Calculated properties

- Cr5Rh6Si [Immm, #71]: r2SCAN meta-GGA volume per atom 13 A^3/atom
- Ca2Au3ZnSi4 [P-4m2, #115]: r2SCAN meta-GGA volume per atom 19 A^3/atom
- LaZr3F15 [R3m, #160]: r2SCAN meta-GGA volume per atom 15 A^3/atom
- Ca2PdCu4Ga3 [P-4m2, #115]: r2SCAN meta-GGA volume per atom 17 A^3/atom
- BaAg5In7 [Imm2, #44]: r2SCAN meta-GGA volume per atom 23 A^3/atom
- WPt12Sn3 [P4/mmm, #123]: r2SCAN meta-GGA volume per atom 16 A^3/atom
- AgCu3Se3 [R-3, #148]: r2SCAN meta-GGA volume per atom 19 A^3/atom
- BaPdSb2 [Cmcm, #63]: r2SCAN+rVV10 volume per atom 28 A^3/atom
- CaMgAu2Sb2 [Pm, #6]: r2SCAN meta-GGA volume per atom 24 A^3/atom
- CoBiSb [Pmn2_1, #31]: r2SCAN meta-GGA volume per atom 21 A^3/atom
- Tl3Np2TiS6 [C2/m, #12]: r2SCAN meta-GGA volume per atom 26 A^3/atom
- Ce3Th2PaN6 [C2/m, #12]: r2SCAN meta-GGA volume per atom 17 A^3/atom
- EuIn2 [P6_3/mmc, #194]: r2SCAN meta-GGA volume per atom 28 A^3/atom; vs expt.: volume 28.11 Å³/atom (diffraction)
- CaAuBr4 [P2_1/c, #14]: r2SCAN+rVV10 volume per atom 30 A^3/atom
- Nb2WB2 [P4/mbm, #127]: r2SCAN meta-GGA volume per atom 12 A^3/atom
- ScAg2Au [Pmmn]: r2SCAN meta-GGA volume per atom 18 A^3/atom